## orthorhombic intermetallic TbFe6Sn6 (Cmcm)
r2SCAN results
volume: 17.5 Å^3/atom
measured: volume = 17.22 Å³/atom (diffraction)

## tetragonal yttrium nickel gold silicide (YNiAuSi2) (I-4m2)
r2SCAN results
volume: 16.5 Å^3/atom

## Tl2PrPmS4 (P2/m)
r²SCAN+rVV10 results
volume: 27.7 Å^3/atom

## orthorhombic Zr2MoO12P2 (Pbcn)
r2SCAN results
volume: 15.8 Å^3/atom

## cubic molybdenum manganese carbide (Mo6Mn6C) (Fd-3m)
r2SCAN results
volume: 13.3 Å^3/atom

## CoCl2·4H2O (P21/c)
r²SCAN+U+rVV10 results
volume: 9.7 Å^3/atom

## rhombohedral intermetallic Au6GaSn (R-3)
r2SCAN results
volume: 18.7 Å^3/atom

## orthorhombic intermetallic Ba2Pt2Ag (Immm)
r2SCAN results
volume: 26.4 Å^3/atom